According to r²SCAN, ordered Ta0.5Nb0.5N (C2/m) (shear strain of +3% between the [001] and [010] directions) has a DOS near E_F (about ±0.2 eV) of 0.302 states/eV per atom, an E_strain of 4.841 meV per atom and a stress in shear of 4.751 GPa.
According to PW91, Cs2PtAuH6 (Fm-3m) has a lowest zone-centre optic mode frequency (negative when imaginary) of 19.40 1/cm.
At the PBEsol level, TaNbO5 (Pm) (+1.5% biaxial strain in the (001) plane) (remark: doubtful) shows a harmonic mean of the directional hole effective masses of 2.166 m_e.
At the SevenNet-l3i5 (machine-learned potential) level, TiTaNbSi6 (P2) shows a G_H of 70.91 GPa, a Young's modulus (Voigt–Reuss–Hill average) of 186.7 GPa, a ν (Hill average) of 0.317, a polycrystalline longitudinal sound velocity of 6.526 km s⁻¹, a transverse acoustic velocity v_T in polycrystalline form of 3.380 km s⁻¹ and a Θ_D (elastic) of 461.2 K.
According to r2SCAN+rVV10, SrHfBi2Sb4 (P4/mmm) (at 4 GPa) has a calculated VBM–CBM gap of 0.00 eV.
At the PBE level, YInAlN3 (P-3m1) (P-3m1 ordering, 0% unlike pairs) shows a mean atomic volume of 12.1 Å³/atom.
At the MACE-MPA-0 (machine-learned potential) level, GeSi3 (Cmcm) (+3% uniaxial strain along [001]) shows a mean atomic volume of 21.4 Å³/atom.
At the PBEsol level, Ti4MoN3 (P63/mmc) shows a formation energy from the elements of -1.47 eV per atom.
According to HSE06@PBE, a 2D slab of ordered Sn0.5Ge0.5Se2 has a calculated lowest direct bandgap of 0.897 eV.
According to SevenNet-l3i5 (machine-learned potential), SnSiO4 (C2) has a formation energy from the elements of -2.03 eV per atom.
According to PET-OMat-S (machine-learned potential), Pb2CuWO6 (I4/m) (ε = +3% along [001], all other strain components zero) has an E_strain of 4.436 meV per atom and a uniaxial stress σ (positive in tension) of 3.402 GPa.
At the r2SCAN+rVV10 level, Re4S2Se3Te3 (P3m1) shows a D_calc of 9.303 g cm⁻³, a mean distance to the closest neighbouring atom of 2.516 Å, a lattice parameter along the a axis of 3.339 Å, a lattice constant c of 26.42 Å and an average first-shell bond length around the Re site of 2.530 Å.
According to HSEsol, tausonite (strontium titanium oxide) ((110) in-plane biaxial strain of -3.6%, no out-of-plane cell relaxation) has a calculated VBM–CBM gap of 3.20 eV. Experiment gives unstrained SrTiO3 (cubic perovskite, Pm-3m) a band gap of 3.2 eV.
According to PBE, wurtzite lithium chloride (under uniaxial strain of +1.6% in the [0001] direction) has a mean atomic volume of 21.0 Å³/atom. Experiment gives unstrained LiCl (Fm-3m) a volume of 17.00 Å³/atom (diffraction).
According to PBE, B2HfO5 (P21/c) (shear strain of +2.25% between the [001] and [010] directions) has an E_strain of 2.014 meV per atom and a stress in shear of 3.309 GPa.
According to PBEsol0, CsSnClI2 (Pmmm) has a calculated lowest direct bandgap of 3.106 eV.